formula; symmetry; system; observed; method; remark; result
NaFeW2O8; P2/c; -; a = 9.88, b = 5.72, c = 4.94 Å (on the paper's own axes); PBE+U; -; "lattice constant a 10.02 Å; lattice constant b 5.819 Å; lattice constant c 5.084 Å; β of the conventional cell 91.00 °"
Pd4GePb; No. 187; -; -; DFT (PBE); doubtful: it includes the strain energy of another functional's geometry; formation energy -0.2 eV/atom
Ti2Zr3Al; No. 155; -; -; DFT (PBE); -; density of states within about 0.2 eV of the Fermi level 1.098 states/eV per atom
rhombohedral Sb; No. 166; P = 3 GPa; Sb (amorphous) at ambient pressure: band gap 0.1 eV; DFT (PBE); -; computed band gap 0.0 eV
CdIn; P-6m2; -; -; PET-OMAD-S (machine-learned potential); -; energy relative to the Cmmm structure 22.02 meV/atom
VSeTe; -; 2D sheet, constrained to the MoSeTe lattice; -; HSEsol; -; largest spin moment on one atom 1.310 μB
ordered Si0.5Ge0.5; No. 166; -; -; DFT (PBE); -; volume 22 Å³/atom
CoFe2O4; No. 227; -; -; DFT (PBEsol); doubtful; mean distance to the nearest neighbour 1.867 Å